CuPt-ordered GaP₀.₅As₀.₅
functional: GFN1-xTB (tight binding)
shear modulus (Hill average): 34.09 GPa
Young's modulus (Hill average): 86.64 GPa
elastic constant C11: 114.6 GPa
elastic constant C12: 41.71 GPa
elastic constant C13: 33.46 GPa
elastic constant C33: 120.5 GPa

LaPt2Si2 in P4/nmm, +3.6% shear strain between [001] and [110]
functional: PBE
computed band gap: 0.00 eV
lab value: unstrained LaPt2Si2 (P4/nmm): band gap 0 eV (a metal, no gap)